First-principles data

We ran DFT-PBE on cubic Ba2BiTaO6 (space group Fm-3m) (-2% uniaxial strain along [001]) and found that its crystal density is 7.820 g/cc, its average nearest-neighbor distance ⟨d$_{NN}$⟩ is 2.233 Å, its minimum first-shell distance around O is 1.975 Å, its maximum distance from O to its first-shell neighbors is 2.009 Å and its average lateral strain is 0.432 %.
When AlCl3 (space group C2/m) (+1.5% equibiaxial strain in (001)) is calculated with PBE+D3(BJ), the maximum distance from Cl to its first-shell neighbors is 2.344 Å and the strain along the (001) plane normal is -0.377 %.
When WC-type NbN (-1% strain applied along the [0001] axis) is calculated with DFT (LDA), the atomic volume is 10.4 A^3/atom. When unstrained NbN (P-6m2) is measured, the volume is 10.44 Å³/atom (diffraction).
When BaSrTi$_{2}$O$_{6}$ (space group P4mm, tetragonal) (+1.2% strain applied along the [100] axis) is calculated with r²SCAN+D3(BJ), the theoretical minimum direct band gap is 2.628 eV. In the lab, BaSrTi2O6 (alloy, Pm-3m) shows a smallest direct gap of 3.96 eV (film, optical transmittance).
We ran DFT-r2SCAN on TiRuIrAl (space group P4mm) (+2.4% biaxial strain in the (110) plane) (remark: without LO-TO splitting) and found that its highest optical phonon frequency at Γ is 387 1/cm.
We ran revPBE on FeCo$_{2}$NiB$_{4}$ (space group Pm, monoclinic) (remark: doubtful: it includes the strain energy of another functional's geometry) and found that its heat of formation is -0.31 eV atom⁻¹.
We ran DFT-PBEsol on Nb$_{2}$CGe (space group R$\bar{3}$m, rhombohedral) and found that its DOS near E$_{F}$ (about ±0.2 eV) is 0.595 states/eV per atom and its mean magnitude of the group velocity on the Fermi surface is 4.847 10⁵ m/s.
When CuZnCr$_{4}$O$_{8}$ (space group F$\bar{4}$3m, cubic) is calculated with DFT-r2SCAN, the largest local magnetic moment (spin contribution) is 2.850 μ_B.
When a freestanding sheet of Sb$_{2}$SeTe$_{2}$ (under an in-plane biaxial strain of +0.8%) is calculated with HSE06@PBE, the theoretical band gap is 1.12 eV.
We ran DFT-r2SCAN on HfGeO$_{4}$ (space group R$\bar{3}$m, rhombohedral) and found that its crystal density is 8.848 g/cc, its average nearest-neighbor distance ⟨d$_{NN}$⟩ is 2.100 Å, its length of lattice vector a is 3.431 Å, its cell parameter along the c axis is 17.40 Å and its mean distance d$_{avg}$ of the 8 nearest atoms from the Ge site is 2.091 Å.
We ran PET-OMat-S (machine-learned potential) on Ca$_{3}$Cd (space group Fm$\bar{3}$m, cubic) and found that its lowest zone-centre optic mode frequency (negative when imaginary) is 55.16 1/cm.
When SnSiO4 (space group C2) is calculated with revPBE (remark: doubtful: it includes the strain energy of another functional's geometry), the heat of formation is -1.94 eV atom⁻¹.